DFT results

crystal, symmetry, system, functional, remark, result, measured
Ti2Br5Cl, "Amm2, #38", -, optB86b-vdW, doubtful: the gap is so narrow that the bands may be crossed or inverted, calculated minimum direct energy gap 0.135 eV, -
Sn4Pb4SeSTe6, "P-1, #2", -, HSE06, -, calculated minimum direct energy gap 0.569 eV, -
Ga3AlP2As2, "Fmm2, #42", -, DD-r2SCANH, -, calculated minimum direct energy gap 2.147 eV, -
NaLiB2C2, "P-6m2, #187", +1% uniaxial deformation along [0001], HSE06@PBE, -, calculated minimum direct energy gap 1.851 eV, -
BaBiSe2F, "P4/nmm, #129", +0.5% uniaxial deformation along [110], HSE06, -, calculated minimum direct energy gap 1.104 eV; strain energy E_s 0.158 meV/atom; σ_uniaxial (tensile > 0) 0.422 GPa, -
FrLiHgTe2, "I-4m2, #119", -, SCAN, -, calculated minimum direct energy gap 0.817 eV, -
Sr2BiI, "R-3m, #166", -, r2SCAN, -, calculated minimum direct energy gap 1.474 eV, -
chalcopyrite MgSiP2, -, -1.5% uniaxial deformation along [110], B1WC, -, calculated minimum direct energy gap 2.113 eV, "unstrained MgSiP2 (chalcopyrite, I-42d): band gap = 2.34 eV (UV-vis-NIR transmittance)"